Simulation summary

| Compound | Symmetry | Functional | Formation energy from the elements [eV/atom] | expt. |
|---|---|---|---|---|
| chalcopyrite CdGeAs2 | - | PBEsol | -0.06 | formation enthalpy = -64.8 kJ/mol |
| CuTlSe2 | I-42d, #122 | HSE06+D3 | -0.27 | formation enthalpy = -97.22 kJ/mol (298 K, EMF with liquid electrolyte) |